rhombohedral Pd$_{4}$Fe$_{3}$ [R3]; MACE-MPA-0 (machine-learned potential); atomic volume: 14.3 A^3/atom
tetragonal Pd$_{3}$AuY$_{2}$ [P4mm], under uniaxial strain of +1.5% in the [100] direction; r2SCAN; atomic volume: 19.6 A^3/atom
orthorhombic LiNa$_{3}$O$_{4}$ [Amm2]; SevenNet-0 (machine-learned potential); atomic volume: 14.1 A^3/atom
rhombohedral In$_{2}$SrAs$_{2}$ [R$\bar{3}$m]; SevenNet-l3i5 (machine-learned potential); atomic volume: 29.5 A^3/atom
trigonal Ga$_{5}$In$_{3}$Se$_{5}$S$_{3}$ [P3m1], biaxially strained by -0.75% in the (0001) plane; r²SCAN+D3(BJ); atomic volume: 24.9 A^3/atom
monoclinic PbSn$_{3}$O$_{8}$ [Pm]; MACE-MPA-0 (machine-learned potential) (remark: doubtful: it relaxed to a cell whose proportions differ from the given one's by over 8%); atomic volume: 13.1 A^3/atom
monoclinic WTa$_{2}$O$_{8}$ [Cm]; PBEsol; atomic volume: 14.0 A^3/atom
trigonal AlGa$_{7}$Te$_{2}$Se$_{6}$ [P3m1], under uniaxial strain of -1% in the [1$\bar{1}$00] direction; PET-MAD-S 1.6+D3(BJ) (machine-learned potential); atomic volume: 25.7 A^3/atom
orthorhombic C$_{2}$Cl$_{4}$N$_{3}$P [Cmcm]; rVV10; atomic volume: 19.0 A^3/atom
orthorhombic GaInHf$_{4}$ [Cmmm], under uniaxial strain of +2.4% in the [010] direction; PET-OMat-S (machine-learned potential); atomic volume: 21.3 A^3/atom
rhombohedral AlIn$_{4}$PSb$_{4}$ [R3m]; PBEsol; atomic volume: 31.6 A^3/atom
Sr2CuGe [R3m]; PBEsol; atomic volume: 31.7 A^3/atom
tetragonal AlRh$_{2}$Fe [P4/mmm], parallel spin configuration; GAM; atomic volume: 13.7 A^3/atom
hexagonal TiO$_{2}$ [P6$_{3}$/mmc], P = 4 GPa; PBEsol+U; atomic volume: 23.9 A^3/atom; vs measured: TiO2 (P42/mnm) at ambient pressure: volume 10.39 Å³/atom (300 K, diffraction)
Ti3ZrS3Se5 [Cm]; r²SCAN+D3(BJ); atomic volume: 21.7 A^3/atom
rhombohedral PbNiH$_{6}$ [R$\bar{3}$m], biaxially strained by -1.2% in the (10$\bar{1}$0) plane; PBEsol; atomic volume: 8.6 A^3/atom